First-principles data

optB86b-vdW predicts that AgIrW₂ (Pmm2) (pressure: 12 GPa) has a volume of 15 Å³/atom.
r²SCAN gives AgCuIn (I4mm) ([001] axis strained uniaxially by -0.5%) a volume of 17 Å³/atom.
PET-OMAD-S (machine-learned potential) predicts that niobium(III) nitride (Fm3̄m) has a volume of 10 Å³/atom. Experiment gives NbN (Fm-3m) a volume of 10.50 Å³/atom (diffraction).
GGA-PBE gives NiAuGe2 (Pmn21) (remark: doubtful) a volume of 17 Å³/atom.
PBE+D3 gives ordered Cd₀.₂₅Zn₀.₇₅Te (P4̄3m) a volume of 30 Å³/atom.
PET-MAD-S 1.6 (machine-learned potential) predicts that MoNiSi₄ (R3̄m) (pressure: 2.5 GPa) has a volume of 14 Å³/atom.
GGA-PBEsol predicts that ordered Mg₀.₅Zn₀.₅O (Ima2) ([010] axis strained uniaxially by +2.25%) has a volume of 12 Å³/atom.
DFT-LDA gives cubic CsSnBr3 (Pm-3m) (+1% biaxial strain in the (110) plane) a volume of 38 Å³/atom.
DFT-LDA gives lead dibromide (R3̄m) (R3̄m starting geometry (form 1)) a volume of 32 Å³/atom. Experiment gives PbBr2 (Pnma) a volume of 30.32 Å³/atom (diffraction).
optB88-vdW predicts that CHf₂N₂Nb (Imm2) has a volume of 12 Å³/atom.
GGA-PBE predicts that HfO₈Ti₂Zr (C222) has a volume of 13 Å³/atom.
optB88-vdW predicts that selenious anhydride (P4₁2₁2) has a volume of 15 Å³/atom. Measurements on SeO2 (P42/mbc) find a volume of 14.65 Å³/atom (173 K, diffraction).
GGA-PBEsol gives MoScTi₆ (P6̄m2) a volume of 17 Å³/atom.
SevenNet-l3i5 (machine-learned potential) predicts that CrTaS4 (Cmmm) has a volume of 19 Å³/atom.
GGA-PBEsol predicts that Ga₂Ge₂LiMg (P3m1) has a volume of 18 Å³/atom.
WC gives cubic lanthanum aluminum oxide ([001] axis strained uniaxially by +1%) a volume of 11 Å³/atom. In experiments on unstrained LaAlO3 (Pm-3m), the volume is 11.11 Å³/atom (diffraction).
GGA-PBEsol gives kalsilite (KAlSiO4) (P63) (+1% biaxial strain in the (0001) plane) a volume of 15 Å³/atom. When unstrained KAlSiO4 (P63) is measured, the volume is 14.32 Å³/atom (diffraction).
PBE+D3(BJ) gives fluorite cerium(IV) oxide a volume of 13 Å³/atom. In experiments on it, the volume is 13.18 Å³/atom (298 K, diffraction).
GGA-PBEsol gives W4C3 (R-3m) a volume of 11 Å³/atom.
GGA-PBEsol predicts that tausonite (strontium titanium oxide) ([111] axis strained uniaxially by +0.8%) has a volume of 12 Å³/atom. Experiment gives unstrained SrTiO3 (Pm-3m) a volume of 11.91 Å³/atom (diffraction).
PBE+D3(BJ) gives Mo₃S₅Se₃Ta (Pm) ([001] axis strained uniaxially by +0.75%) a volume of 19 Å³/atom.
GGA-PBEsol predicts that Ta2CSi (R-3m) has a volume of 14 Å³/atom.
rigid-ion Morse (force field) gives Mg5ZnO6 (Cmmm) a volume of 9 Å³/atom.
PBE+D3(BJ) gives Ga₄SSe₂Te (P3m1) ((0001)-plane biaxial strain: -1.5%) a volume of 25 Å³/atom.